First-principles data

According to GW (G0W0@r2SCAN), Cu substituting for S in SO3 (P21/c) (12.5% Cu) has a calculated widest gap near the Fermi level of 4.572 eV and a calculated gap between filled and empty levels of 1.799 eV. At the DFT-HSE06 level, a Si_Mg center in wolframite-type magnesium molybdate (12.5% Si-doped) shows a calculated widest gap near the Fermi level of 2.054 eV, a calculated gap between filled and empty levels of 1.527 eV, a net spin moment of the cell of 2 μB and a largest spin moment on one atom of 0.512 μB. In experiments on undoped MgMoO4 (C2/m), the band gap is 4.97 eV (single crystal, optical absorption edge). At the SOGGA level, NbO10TaV2 (P1) shows a calculated widest gap near the Fermi level of 1.772 eV and a calculated gap between filled and empty levels of 1.772 eV. At the DFT-HSE06 level, Se substituting for S (site 1 of 3) in Cu2ZnSiS4 (Pmn21) (1 in 16) shows a calculated widest gap near the Fermi level of 2.565 eV and a calculated gap between filled and empty levels of 2.565 eV. Measurements on undoped Cu2ZnSiS4 (orthorhombic, wurtzite-derived, Pmn21) find a band gap of 2.94 eV. According to DD-r2SCANH, a Bi_La center in I2La2Sn (R-3m) (1 of 14 replaced) has a calculated widest gap near the Fermi level of 0.874 eV and a calculated gap between filled and empty levels of 0.874 eV. At the DD-PBE0 level, Hf2N2O (I4/mmm) shows a calculated widest gap near the Fermi level of 3.229 eV and a calculated gap between filled and empty levels of 3.229 eV. At the DFT-HSE06 level, an In_Pb center (site 1 of 3) in Pb5SnTe6 (P-3m1) (1 of 15 replaced) shows a calculated widest gap near the Fermi level of 0.517 eV and a calculated gap between filled and empty levels of 0.000 eV. According to DFT-HSE06, a Pb_Ca center in calcium difluoride (Pnma) (1 of 8 replaced) has a calculated widest gap near the Fermi level of 7.420 eV and a calculated gap between filled and empty levels of 7.420 eV. Experimentally, undoped CaF2 (Fm-3m) has a band gap of 12.6 eV.